First-principles data

Compound & Symmetry & Case & Functional & Remark & Result & experiment \\
\hline
vanadium cobalt silicide (VCoSi) & Pnma, #62 & - & DFT (r2SCAN) & - & density 6.489 g/cm^3; mean distance to the closest neighbouring atom 2.316 Å; a 5.931 Å; unit-cell edge length b 3.516 Å; unit-cell edge length c 6.771 Å; average distance from V to its 16 nearest neighbors 2.783 Å & a = 5.954, b = 3.596, c = 6.856 Å (293 K, diffraction, on the paper's own axes) \\
Na2TlAs & P21/m & (010) surface, 4.5 Å film & hybrid DFT (HSE06) & - & calculated E$_g$ (direct) 1.010 eV & - \\
Al$_3$In$_4$P$_3$As$_4$ & P1, #1 & neutral As on the In site ($\mathrm{As_{In}}$) (site 2 of 4), 42-atom supercell, referenced to the pure elements & DFT-LDA & doubtful: it includes the strain energy of another functional's geometry & energy of formation 1.6 eV & - \\
AuAg5Zn6 & P-1 & neutral Ag vacancy (site 1 of 3), 24-atom cell & DFT (PBEsol) & doubtful: a label or description may not fit the structure that was computed & average outward displacement of the defect's nearest neighbors -0.103 Å & - \\
hexagonal Gd$_2$O$_2$S & - & (11$\bar{2}$0) facet, film thickness 5.7 Å & DFT (PBEsol) & - & electron affinity χ 2.5 eV & - \\
Ga$_3$NPSb & Cm, #8 & - & hybrid DFT (HSE06) & - & calculated bandgap energy 0.0 eV & - \\
IrSbTe & P2$_1$3, #198 & - & hybrid DFT (HSE06) & - & a 6.403 Å; density 11.17 g/cm^3; mean distance to the closest neighbouring atom 2.650 Å; shortest interatomic distance 2.643 Å & a = 6.397 Å (pyrite type, 298 K, ordered), density 11.2 g/cm³ (pyrite type, 298 K, ordered, X-ray density) \\
HfV$_6$Sn$_6$ intermetallic & P6/mmm, #191 & - & DFT (r2SCAN) & - & a 5.415 Å; unit-cell edge length c 9.174 Å; density 8.527 g/cm^3; mean distance to the closest neighbouring atom 2.764 Å; shortest interatomic distance 2.708 Å & a = 5.457, c = 9.168 Å (single crystal, 295 K, single-crystal X-ray diffraction) \\
Ir$_2$Rh$_3$Pt$_2$ intermetallic & C2/m, #12 & - & DFT-LDA & - & density of states within about 0.4 eV of the Fermi energy 1.355 states/eV per atom & - \\
GaInSTe & - & neutral Te monovacancy ($\mathrm{V_{Te}}$) in a sheet, 36 atoms per supercell & SOGGA & doubtful & E$_{vac}$ − E$_{VBM}$ 5.6 eV & - \\
ZrRb$_2$ClBr$_5$ & I4mm, #107 & Se-for-Cl substitution ($\mathrm{Se_{Cl}}$), 1-in-4 replacement & DFT (r2SCAN) & - & net magnetic moment of the simulation cell (spin only) 1 μB; highest spin moment of any atom 0.554 μB & - \\
copper silicide (Cu$_5$Si) & P$\bar{6}$2m, #189 & (10$\bar{1}$0) facet, film thickness 15.2 Å & vdW-DF3-opt2 & - & calculated bandgap energy 0.0 eV & - \\
cobalt gallium nitride (Co$_3$GaN) & R$\bar{3}$m, #166 & O-for-N substitution ($\mathrm{O_{N}}$), 1-in-7 replacement & DFT (PBEsol) & - & density of states within about 0.4 eV of the Fermi energy 0.796 states/eV per atom; spin polarisation of the electronic states near the Fermi level -33.09 %; net magnetic moment of the simulation cell (spin only) 17.01 μB; highest spin moment of any atom 0.849 μB & - \\
LaIrAuGa$_2$ intermetallic & P4/nmm, #129 & - & DFT (r2SCAN) & - & calculated bandgap energy 0.0 eV & - \\
TaNb2CrN2 & P4/nmm & - & DFT (PBEsol) & without LO-TO splitting & ω$_{max}$(Γ) 598 cm⁻¹ & - \\
GaAl$_3$In$_3$P$_2$As$_5$ & Cm, #8 & - & DFT (PBEsol) & - & ΔE$_f$ -0.3 eV atom⁻¹ & - \\
SnCdAg$_2$S$_3$Se & Cm, #8 & - & r²SCAN+rVV10 & - & ΔE$_f$ -0.5 eV atom⁻¹ & - \\
Co$_3$PtNi$_2$ intermetallic & P3m1, #156 & (11$\bar{2}$0) facet, film thickness 5.1 Å & HSEsol & doubtful: the run may have ended in a false, metastable or unconverged electronic or spin state & density of states within about 0.2 eV of the Fermi energy 0.221 states/eV per atom; spin polarisation of the electronic states near the Fermi level 20.04 % & - \\
Ba$_5$Sn$_2$Bi intermetallic & Fmmm, #69 & Pb-for-Bi substitution ($\mathrm{Pb_{Bi}}$), 1-in-4 replacement & r²SCAN+rVV10+SOC & doubtful: it includes the strain energy of another functional's geometry & substitution energy E$_{sub}$ 0.9 eV & - \\
Cu$_5$In intermetallic & Cmmm, #65 & (1 0 0) facet, film thickness 7.6 Å & PET-OMAD-S (machine-learned potential) & - & surface energy per unit area 1.5 J/m2 & - \\
ZrAuIn intermetallic & P6$_3$mc, #186 & (11$\bar{2}$0) facet, film thickness 11.4 Å & DFT (PBEsol) & - & E$_{vac}$ − E$_F$ 4.6 eV & - \\
Co$_2$MgAsP & Fmm2, #42 & - & DFT-LDA & - & cell volume per atom 13 Å3/atom & - \\
PbZr$_2$SrBa$_2$O$_9$ & P$\bar{3}$m1, #164 & - & DFT (r2SCAN) & doubtful & directional harmonic mean hole mass ⟨1/m$_h$*⟩⁻¹ 1.267 m0 & - \\
Ga$_2$AlB$_3$N$_6$ & P31m, #157 & - & DFT (PBEsol) & - & K$_0$ 248 GPa & - \\